Computed values

Calculations on monoclinic MnCr₄VS₈ (space group C2/m) with r²SCAN yield a net magnetic moment μ of 0.00 μ_B/atom. With HSE, we obtain for β-Y₂Si₂O₇ a calculated bandgap of 6.60 eV. With BEEF-vdW, we obtain for triclinic La(SO₄)I (space group P1̄) an atomic volume of 18.7 Å^3/atom. Calculations on monoclinic HgC₂H₆ (space group P2₁/c) with HSE yield a calculated bandgap of 5.05 eV. With GGA-PBE, we obtain for triclinic In₂Hf₅O₁₃ (space group P1) a calculated minimum direct band gap of 3.26 eV. Calculations on rhombohedral UV₂N₂ (space group R3̄m) with r²SCAN yield a calculated bandgap of 0.00 eV. With r²SCAN, we obtain for hexagonal YFeRh₂B₂ (space group P6/mmm) a density of 8.19 g/cc, a formation energy with respect to competing phases of 78 meV/atom, a cohesive energy of 5.93 eV/atom and a D(E_F) of 0.35 per eV per atom. With r²SCAN, we obtain for BaZr2N2Se2 (space group Immm) an atomic volume of 21.3 Å^3/atom. Calculations on tetragonal LiMgP (space group P4/nmm) with HSE yield a calculated bandgap of 2.25 eV. Measurements on LiMgP (cubic MgAgAs type (C1b, half-Heusler), F-43m) find a band gap of 2.3 eV (powder, 300 K, UV-Vis diffuse reflectance). With r²SCAN, we obtain for tetragonal LaEuScO₄ (space group I4mm) (remark: the magnetic order is undecided) a site magnetic moment (max.) of 6.62 μB, a spontaneous magnetization of 0.81 T and a lowest energy among non-FM spin configurations, referenced to FM of 1 meV per magnetic atom. Calculations on trigonal Pt₂SiS₆ (space group P3̄1m) with HSE06+D3 yield a calculated minimum direct band gap of 1.65 eV, a density of 6.42 g/cc and a formation energy with respect to competing phases of -36 meV/atom. With r²SCAN, we obtain for hexagonal Rh₆IrB₃ (space group P6₃mc) a calculated bandgap of 0.00 eV. With r2SCAN+U, we obtain for orthorhombic CdMn₂O₃ (space group Imm2) a formation energy with respect to competing phases of 45 meV/atom. With r²SCAN, we obtain for orthorhombic ZrCo₆Ga₆ (space group Immm) a site magnetic moment (max.) of 1.71 μB, a spontaneous magnetization of 0.00 T, a magnitude of the spin polarization at the Fermi level of 0.0 % and a lowest energy among non-FM spin configurations, referenced to FM of -10 meV per magnetic atom. Calculations on tetragonal K₄Au₂O (space group I4/mmm) with HSE yield a calculated minimum direct band gap of 1.78 eV, a density of 4.01 g/cc and a formation energy with respect to competing phases of 5 meV/atom. With r2SCAN+U, we obtain for Ag2CrF6 (space group C2/m) an atomic volume of 13.7 Å^3/atom. With r²SCAN, we obtain for NaCl-type ThS a density of 9.36 g/cc, a cohesive energy of 6.49 eV/atom and a D(E_F) of 0.63 per eV per atom. As measured, it has a density of 9.5 g/cm³ and a cohesive energy of 6.55 eV per atom (heat of atomization). Calculations on trigonal Rb₂CoPdCl₆ (space group P3̄m1) with r2SCAN+U+rVV10 yield a site magnetic moment (max.) of 2.65 μB, a spontaneous magnetization of 0.00 T and a lowest energy among non-FM spin configurations, referenced to FM of -24 meV per magnetic atom. Calculations on rhombohedral BaSiO₃ (space group R3̄m) with DD-r2SCANH with spin-orbit coupling yield a calculated bandgap of 6.86 eV. Calculations on tetragonal Co₂B (space group I4/mcm) with GGA-PBE yield a net magnetic moment μ of 0.69 μ_B/atom. Measurements on it find a saturation moment per atom of 0.507 μB (Al2Cu type, bulk magnetic measurements). With r²SCAN, we obtain for La2GaSn2 (space group Pmc21) a net magnetic moment μ of 0.00 μ_B/atom. With r²SCAN, we obtain for monoclinic CuGeO₃ (space group P2/m) an E_f of -1.35 eV/atom. Calculations on orthorhombic Rb₂O₂ (space group Immm) (gap: G0W0, wavelength: 589, thickness: 500) with r2SCAN+rVV10 yield a calculated E_P at the smallest direct gap of 0.07 eV. Calculations on orthorhombic Gd₂S₃ (space group Pnma) with r²SCAN yield a net magnetic moment μ of 0.00 μ_B/atom. Calculations on GaI3 (space group R-3) with r2SCAN+D4 yield an atomic volume of 36.2 Å^3/atom. Experimentally, GaI3 (P21/c) has a volume of 41.08 Å³/atom (diffraction). Calculations on KSn2Cl5 (space group I4/mcm) with r2SCAN+rVV10 yield an E_f of -1.51 eV/atom. Calculations on tetragonal NaIrGe (space group I4̄2m) with r²SCAN yield an E_f of -0.34 eV/atom. Calculations on K2NaBP2 (space group C2/m) with HSE yield a calculated minimum direct band gap of 2.60 eV. Calculations on orthorhombic Ta₇Nb₃Ir₃Pt₇ (space group Pmm2) with GGA-PBE yield a density of 17.65 g/cc, a formation energy with respect to competing phases of 26 meV/atom, a cohesive energy of 7.55 eV/atom and a D(E_F) of 0.90 per eV per atom. With r2SCAN+U, we obtain for MnV3O4 (space group I4/mmm) (remark: the magnetic order is undecided) a net magnetic moment μ of 0.00 μ_B/atom. With r²SCAN, we obtain for tetragonal TlTe (space group I4/mcm) an E_f of -0.27 eV/atom. With G0W0 with spin-orbit coupling, we obtain for orthorhombic Sr₂HgF₆ (space group Immm) a calculated bandgap of 6.19 eV.